Simulation summary

YbAuGe [P63/mmc, No. 194] by DFT-PBE → mean atomic volume 21.5 Å3/atom [lab value: YbAuGe (Pnma): volume 20.48 Å³/atom (diffraction)]
K5Co2F12 [P1, No. 1] by r2SCAN+U → mean atomic volume 15.8 Å3/atom